We ran an estimate of Ce³⁺'s light (PBEsol ΔSCF and a learned potential's force constants, scaled to measurement) on Na2Li2Sr2CaSi2N6 (P1, #1) and found that its estimated Ce³⁺ 5d→4f emission energy is 2.11 eV.
When Y7H2O7F5 (R3, #146) is calculated with an estimate of Ce³⁺'s light (r²SCAN+U ΔSCF and a learned potential's force constants, scaled to measurement), the estimated Ce³⁺ 5d→4f emission energy is 2.23 eV.